At the rSCAN level, In1 Li1 O1 in P4/mmm (+1.5% biaxial strain in the (110) plane) shows a volume of 13.4 Å³/atom. According to r²SCAN0, BaTiO3 in Amm2 (+3% uniaxial strain along [010]) has a calculated smallest direct gap of 5.442 eV. In the lab, unstrained BaTiO3 (P4mm) shows a smallest direct gap of 3.05 eV (298 K, optical absorption). At the DFT-PBEsol level, a sheet of AgCl shows a mean distance to the nearest neighbour of 2.614 Å, a height between the outermost atoms of 3.148 Å, a lattice constant a of 4.173 Å and a mean distance from the Cl site to its 4 nearest neighbours of 2.614 Å. At the revPBE level, Au1 Pd1 in R$\bar{3}$m (+2.25% biaxial strain in the (10-10) plane, other dimensions held) shows a calculated band gap of 0.00 eV. According to DFT-PBE, Ba1 Cd1 F4 in R$\bar{3}$m has a mean electron effective mass of 0.55 m_e. At the DFT-PBE level, ordered GaP$_{0.125}$As$_{0.875}$ in Cm (+3.6% shear strain between [001] and [010]) shows an energy relative to the unstrained cell of 4.241 meV/atom and a shear stress of 1.614 GPa. At the HSE06@PBE level, M'-LuTaO$_4$ (+1% biaxial strain in the (001) plane) shows a calculated band gap of 6.03 eV. At the rev-vdW-DF2 level, W3HfSe6Te2 in P-6m2 shows a density of states within about 0.4 eV of the Fermi level of 0.189 states/eV per atom. At the r²SCAN+D3(BJ) level, fluorite MgF$_2$ in Fm$\bar{3}$m shows a volume of 9.8 Å³/atom. As measured, MgF2 (P42/mnm) has a volume of 10.87 Å³/atom (diffraction). According to GW (G₀W₀@PBE), zinc-blende SiC (+2% biaxial strain in the (111) plane) has a calculated smallest direct gap of 5.348 eV. Experimentally, unstrained SiC (3C, F-43m) has a smallest direct gap of 6.0 eV (298 K). According to DFT-PBEsol, h-ScN in P6$_3$/mmc has a volume of 13.1 Å³/atom. In the lab, ScN (Fm-3m) shows a volume of 11.39 Å³/atom (diffraction). According to PET-MAD-S 1.6+D3(BJ) (machine-learned potential), ordered KBr$_{0.5}$I$_{0.5}$ in P4/mmm has a formation energy of -2.00 eV/atom. At the GFN1-xTB (tight binding) level, ordered Sn$_{0.3}$Si$_{0.2}$Ge$_{0.5}$ in R3m (+1.6% uniaxial strain along [0001], other dimensions held) shows an energy relative to the unstrained cell of 2.373 meV/atom and a uniaxial stress, positive in tension of 1.785 GPa. At the DFT-PBE level, CdSnO3 in R32 shows a formation energy of -1.38 eV/atom. At the rev-vdW-DF2 level, ordered W$_{0.5}$Mo$_{0.5}$PBr in P$\bar{6}$m2 (at 0.5 GPa) shows a volume of 18.5 Å³/atom. According to DFT-PBEsol, O4 Si1 Ti1 in P2 (+1.6% uniaxial strain along [010], other dimensions held) has a mean distance to the nearest neighbour of 1.676 Å, a shortest distance from O to its first shell of neighbours of 1.624 Å and a longest distance from O to its first shell of neighbours of 1.817 Å. According to PET-OMAD-S (machine-learned potential), hcp Y has a lowest optical phonon at the zone centre (negative if imaginary) of 94.01 cm⁻¹. At the DFT-PBEsol level, CaZrPd4As2 in R-3m (at 2 GPa) shows a volume of 17.0 Å³/atom. At the CHGNet 0.3.0 (machine-learned potential) level, Co1 Mn1 O8 W2 in P2 shows a lowest optical phonon at the zone centre (negative if imaginary) of 75.07 cm⁻¹. At the MACE-MPA-0+D3(BJ) (machine-learned potential) level, Ga1 N2 Y1 in I4$_1$/amd (on the lattice of YInN2) shows a lowest optical phonon at the zone centre (negative if imaginary) of -232.0 cm⁻¹. At the PBE+U level, Al1 Cr1 Cs1 O4 in Imm2 shows a net magnetic moment of 0.00 μB/atom. According to rev-vdW-DF2, S2 Se4 Sn3 in P$\bar{3}$m1 (remark: doubtful: it includes the strain energy of another functional's geometry) has a formation energy of -0.33 eV/atom. At the DFT (LDA) level, CdGa2Se4 in Fd-3m shows a volume of 23.0 Å³/atom. Experimentally, CdGa2Se4 (I-4) has a volume of 25.28 Å³/atom (diffraction). At the PET-OMat-S (machine-learned potential) level, TaMoS2Se2 in P-6m2 (remark: doubtful: it includes the strain energy of another functional's geometry) shows a formation energy of -0.78 eV/atom. According to DFT (r2SCAN), Si2 Ta1 V1 in R$\bar{3}$m (remark: doubtful: it includes the strain energy of another functional's geometry) has a formation energy of -0.01 eV/atom. According to PET-MAD-S 1.6 (machine-learned potential), niccolite (NiAs) (+1.5% uniaxial strain along [11-20]) has a volume of 14.1 Å³/atom. When unstrained NiAs (P63/mmc) is measured, the volume is 14.07 Å³/atom (diffraction). At the EAM (force field) level, Co1 Fe2 Ni1 in I4/mmm (remark: without LO-TO splitting) shows a highest zone-center phonon frequency of 297 cm-1. At the DFT-PBE level, Cs1 H6 Hf1 K1 O6 in R3 (remark: doubtful: it relaxed to a cell whose proportions differ from the given one's by over 8%) shows a formation energy of -1.66 eV/atom. According to SevenNet-0+D3(BJ) (machine-learned potential), HfZrO4 in P-4m2 (-2% biaxial strain in the (001) plane) has an energy relative to the unstrained cell of 14.71 meV/atom and a mean in-plane stress, positive in tension of -10.49 GPa. According to DFT-PBE, Cu3 Mn2 Ni3 in P$\bar{4}$m2 has a calculated band gap of 0.00 eV. According to RPBE, an atomically thin sheet of Ge1 Te1 (-3% biaxial strain in its plane) has a mean electron effective mass of 0.11 m_e. At the DFT (r2SCAN) level, In3AsSb2 in I-4m2 shows a formation energy of -0.27 eV/atom.